First-principles data

## As2Sb2SeTe5, sheet
DFT-PBEsol results
calculated band gap Eg: 0.30 eV

## intermetallic MnFeNi₂ (1 1 0) surface in Pmmm, orthorhombic, 4.2 Å film
DFT-PBE results
calculated band gap Eg: 0.00 eV

## potassium hydride KH in Fm3̄m, cubic, (1 1 0) surface plane, 15.9 Å film
DFT-HSE06 results
calculated band gap Eg: 3.27 eV

## zinc-blende CuCl (1 1 0) surface, 11.5 Å film
DFT (LDA) results
remark: doubtful: the cells may differ in a second way, such as a distortion that only some of them made, so their differences needn't come from the stated change
calculated band gap Eg: 1.50 eV
lab value: bulk CuCl (γ, F-43m): band gap 3.39 eV

## 3R-MoS2 in R3m, sheet, 2 layers
PBE+D3(BJ) results
calculated band gap Eg: 1.19 eV

## indium aluminum arsenide InAl₂As₃ in P3m1, trigonal, (112̄0) surface plane, 8.2 Å film
HSE06@PBE results
calculated band gap Eg: 1.76 eV

## intermetallic Ru₂Al₃, slab model of the (001) surface, about 7 Å thick
DFT (LDA) results
calculated band gap Eg: 0.00 eV

## tantalum arsenide TaAs in I4₁md, tetragonal, (1 1 0) surface plane, 6.1 Å film
DFT-HSE06 results
calculated band gap Eg: 0.00 eV

## YGa2 in P6/mmm, (11-20) surface, 6.4 Å film
DFT-PBE results
calculated band gap Eg: 0.00 eV
lab value: bulk YGa2 (C32, P6/mmm): band gap 0 eV (a metal, no gap)

## sodium silver bromide NaAg₄Br₅ in C2/m, monoclinic, (1 0 0) surface plane, 17.9 Å film
DFT (LDA) results
calculated band gap Eg: 0.70 eV

## In2 Se1 Te1 in Cm, monoclinic, isolated sheet, 1 layer
r2SCAN+D3(BJ) results
calculated band gap Eg: 1.85 eV

## Ti3Sn in Cmcm, (001) surface, 9.5 Å film
DFT-PBE results
calculated band gap Eg: 0.00 eV

## Ge1 O4 Si1 (1 1 0) surface in C222₁, orthorhombic, 15.0 Å film
HSE06@PBE results
calculated band gap Eg: 6.13 eV

## 6H-CdI2 in P-3m1, sheet, 2 layers
PBE+D3(BJ) results
calculated band gap Eg: 2.33 eV
lab value: bulk CdI2 (phase not stated): band gap 3.1 eV (bulk)

## Na3Ba3Bi2P in P-6
HSE03 results
calculated band gap Eg: 0.96 eV

## Cd1 P1 Se3 in R3̄, rhombohedral
LAK results
calculated band gap Eg: 2.00 eV
lab value: band gap 2.29 eV